Formula & Symmetry & Method & Atomic volume [Å³ per atom] & observed \\
\hline
RhCeAs & Pnma & GGA-PBE & 20 & volume 19.92 Å³/atom (diffraction) \\